DFT results

With r2SCAN+rVV10, we obtain for trigonal RbPbInBr₆ (P3̄1c, No. 163) a ΔHf of -1.22 eV/atom.

With r²SCAN, we obtain for ScRh2Ge (I4/mmm) a ΔHf of -0.91 eV/atom.

With r2SCAN+rVV10, we obtain for tetragonal Cs₂HfBr₄F₂ (I4/mmm, No. 139) a ΔHf of -2.50 eV/atom.

With r²SCAN, we obtain for tetragonal TaMn₂Ni₉ (P4/mmm, No. 123) a ΔHf of -0.24 eV/atom.

With r2SCAN+rVV10, we obtain for triclinic TlPdI₂Br₆ (P1, No. 1) a ΔHf of -0.29 eV/atom.

With r²SCAN, we obtain for Ca2ZnGe3 (P63/mmc) a ΔHf of -0.57 eV/atom.

With r2SCAN+rVV10, we obtain for monoclinic In₂SnGeTe₄ (P2/m, No. 10) a ΔHf of -0.25 eV/atom.

Calculations on orthorhombic RuGa₆ (Cmcm, No. 63) with r²SCAN yield a ΔHf of -0.11 eV/atom.

Calculations on triclinic Au₅Si (P1, No. 1) with r²SCAN yield a ΔHf of 0.04 eV/atom.

With r²SCAN, we obtain for Y2ZnAl2 (Immm) a ΔHf of -0.42 eV/atom.

With r²SCAN, we obtain for Ag2Pt2US6 (C2/m) a ΔHf of -0.64 eV/atom.

Calculations on orthorhombic RhPdPt (Pmmn, No. 59) with r²SCAN yield a ΔHf of -0.02 eV/atom.

Calculations on orthorhombic ordered ScGa₀.₅Al₁.₅ (Pmm2, No. 25) with r²SCAN yield a ΔHf of -0.54 eV/atom.

With r²SCAN, we obtain for tetragonal LiZn₂GaSe₄ (I4̄2m, No. 121) a ΔHf of -0.95 eV/atom.

In the lab, Mg2Ge (Fm-3m) shows a formation enthalpy of -120 kJ/mol, or -0.4 eV/atom (most negative of the published measurements). Calculations on orthorhombic Mg₂Ge (Pnma, No. 62) with r²SCAN yield a ΔHf of -0.26 eV/atom.

Calculations on monoclinic Cu₃Fe₂(SeO₃)₆ (P2₁/c, No. 14) with r2SCAN+U yield a ΔHf of -1.04 eV/atom.

With r2SCAN+U, we obtain for monoclinic BeVF₅ (C2/c, No. 15) a ΔHf of -3.32 eV/atom.

Calculations on monoclinic Sr₂SnS₃ (C2/c, No. 15) with r2SCAN+rVV10 yield a ΔHf of -1.79 eV/atom.

Calculations on CsAuPaS3 (Cmcm) with r2SCAN+rVV10 yield a ΔHf of -1.43 eV/atom.

With r2SCAN+U, we obtain for rhombohedral Mg₂CoNpO₆ (R3, No. 146) a ΔHf of -2.61 eV/atom.

With r2SCAN+U, we obtain for Li2CeVO4 (I-4m2) a ΔHf of -2.68 eV/atom.

Calculations on tetragonal Ba₂PrUO₆ (I4/m, No. 87) with r2SCAN+U yield a ΔHf of -3.49 eV/atom.

Calculations on monoclinic YAuS₂ (C2/c, No. 15) with r2SCAN+rVV10 yield a ΔHf of -1.47 eV/atom.

With r²SCAN, we obtain for cubic HfVRhAl (F4̄3m, No. 216) a ΔHf of -0.75 eV/atom.